Calculated properties

We ran DD-PBE0 on RaSrSTe (R3m) (on the lattice of BaSrSTe) and found that its theoretical energy gap is 2.79 eV.
When PtCd$_{3}$ (P4/mmm) is calculated with r2SCAN (remark: doubtful: two programs disagree under PBEsol), the transverse elastic wave velocity in the polycrystal is 1.136 km/s and the Debye temperature from elastic wave velocities is 143.1 K.
We ran r2SCAN on KTaSe$_{2}$ (P$\bar{6}$m2) and found that its ΔE$_{f}$ is -1.06 eV atom⁻¹.
Experimentally, HfO2 (P21/c) has a volume of 11.53 Å³/atom (diffraction). When monoclinic HfO$_{2}$ (P2$_{1}$/c) is calculated with PET-OMAD-S (machine-learned potential), the volume per atom is 11.3 Å³/atom.
When RbSc$_{2}$Br$_{7}$ (Cmmm) is calculated with r2SCAN, the volume per atom is 31.8 Å³/atom.
We ran r2SCAN on SnGe (P63mc) (-0.5% uniaxial strain along [0001]) and found that its N(E) within ~0.2 eV of E$_{F}$ is 0.022 states/eV per atom, its strain energy is 0.336 meV/atom and its stress along the uniaxial loading direction (positive for tension) is -0.616 GPa.
We ran PBEsol on Fe2MnPd (Cmmm) (remark: not the ground state) and found that its net magnetization is 2.00 Bohr magnetons per atom.
We ran HSE06 on Ta$_{2}$SiGe$_{3}$ (C2) (remark: doubtful: it includes the strain energy of another functional's geometry) and found that its ΔE$_{f}$ is -0.28 eV atom⁻¹.
When diamond cubic Sn (+2% biaxial strain in the (111) plane) is calculated with mBEEF, the N(E) within ~0.2 eV of E$_{F}$ is 0.064 states/eV per atom, the strain energy is 6.201 meV/atom and the ⟨σ$_{∥}$⟩ (tension positive) is 1.480 GPa.
Experiment gives unstrained ZnP2 (P43212) a = 5.066, c = 18.532 Å (diffraction). Experiment gives unstrained ZnP2 (tetragonal, P41212) a density of 3.51 g/cm³. We ran r2SCAN on tetragonal ZnP$_{2}$ (-0.75% uniaxial strain along [001]) and found that its lattice constant a is 5.069 angstrom, its lattice constant c is 18.30 angstrom, its ρ$_{calc}$ is 3.598 g/cc, its mean nearest-neighbour (NN) spacing is 2.228 angstrom, its distance from zinc to the closest atom in its first coordination shell is 2.342 angstrom and its longest Zn bond length in the first coordination shell is 2.395 angstrom.
We ran PBEsol on SnSiO$_{4}$ (P2/c) and found that its ε(0) is 13.2.
When Mg$_{5}$ZnO$_{6}$ (R32) (+1% biaxial strain in the (0001) plane) is calculated with PBEsol (remark: without LO-TO splitting), the ω$_{max}$(Γ) is 542 cm⁻¹.
We ran PET-OMAD-S+D3(BJ) (machine-learned potential) on LuScTe2BrCl (Pmm2) (-1.5% biaxial strain in the (001) plane) and found that its lowest optical phonon frequency at Γ (imaginary shown as negative) is 31.48 cm⁻¹.
We ran r2SCAN on Rh$_{2}$AgIn$_{3}$ (P4/mmm) and found that its phonon contribution to the basal-plane electrical resistivity at 300 K is 17.60 μΩ-cm, its c-axis ρ$_{e}$-ph at 300 K is 13.76 μΩ-cm, its electron-phonon coupling strength λ is 0.371 and its electronic mean free path at T = 300 K is 10.47 nm.
We ran PBEsol on LaAg$_{3}$In$_{2}$ (Cmmm) and found that its resistivity ρ at 300 K is 21.1 μΩ-cm.
We ran PET-OMat-S (machine-learned potential) on PtNiCuAl$_{3}$ (P4mm) (remark: without LO-TO splitting) and found that its ω$_{max}$(Γ) is 355 cm⁻¹.
When BaMn$_{2}$Sb$_{2}$O (P4/mmm) is calculated with AM05+U+SOC, the net magnetization is 0.00 Bohr magnetons per atom.
We ran r2SCAN on Ca$_{5}$B$_{3}$O$_{9}$F (Cm) (-0.75% uniaxial strain along [010]) and found that its strain energy is 0.288 meV/atom and its stress along the uniaxial loading direction (positive for tension) is -0.980 GPa.
When In$_{4}$GaP$_{2}$Sb$_{3}$ (R3m) (+2.4% biaxial strain in the (0001) plane, other dimensions held) is calculated with PET-OMat-S (machine-learned potential) (remark: without LO-TO splitting), the ω$_{max}$(Γ) is 281 cm⁻¹.
We ran LDA on MgZnO$_{2}$ (R3m) (-1% biaxial strain in the (0001) plane) and found that its volume per atom is 11.3 Å³/atom.
When NbPd$_{2}$Al (P4/mmm) is calculated with OFR2, the volume per atom is 14.9 Å³/atom.
We ran PBEsol on Ti$_{3}$Pt$_{4}$ (I4/mmm) and found that its N(E) within ~0.2 eV of E$_{F}$ is 0.800 states/eV per atom.
Experiment gives unstrained CsBrF6 (R-3) a highest zone-centre phonon of 562 cm⁻¹ (powder, Raman). We ran HISS+SOC on CsBrF6 (R-3m) (+0.75% biaxial strain in the (11-20) plane) (remark: without LO-TO splitting) and found that its ω$_{max}$(Γ) is 620 cm⁻¹.
We ran PET-OMat-S (machine-learned potential) on La$_{2}$CuAsS$_{5}$ (Ima2) (on the lattice of La2CuSbS5) (remark: without LO-TO splitting) and found that its ω$_{max}$(Γ) is 363 cm⁻¹.